First-principles data

r2SCAN gives a neutral Ni vacancy (V(Ni)) (next to 8 Ni and 4 Zn) in RuNi6Zn in P4/mmm, tetragonal (supercell size: 32 atoms, reference: pure elements) (remark: doubtful: the cells may be in different spin or electronic states, so their differences needn't come from the stated change) a defect formation enthalpy ΔHf of 1.20 eV.
r2SCAN gives the (101) NiSe surface in P42/mnm, tetragonal (9.3 Å thick) a workfunction of 5.25 eV.
PBEsol predicts that Pb4Sn2Te3Se3 in C2/m has a formation energy per atom of -0.40 eV per atom.
PBEsol predicts that Zn8AlGa in C2/m has a bulk modulus B of 83 GPa.
PET-OMAD-S (machine-learned potential) predicts that Nb4ZnSi in P4/mcc has a bulk modulus B of 162 GPa.
r2SCAN+rVV10 gives a two-dimensional crystal of Ca2MnI6 in P-31m, trigonal (2 monolayers) an average nearest-neighbor distance of 2.976 Å, a thickness between the outermost atoms of 10.44 Å and an avg. interlayer spacing of 6.975 Å.
r2SCAN gives scheelite-type SrMoO4 a volume of 14.7 Å^3/atom. In the lab, it shows a volume of 14.59 Å³/atom (diffraction).
PBEsol predicts that Ca2Zn3Ga4Si in C222, orthorhombic has a DOS within ~0.4 eV of EF of 0.251 states/eV per atom.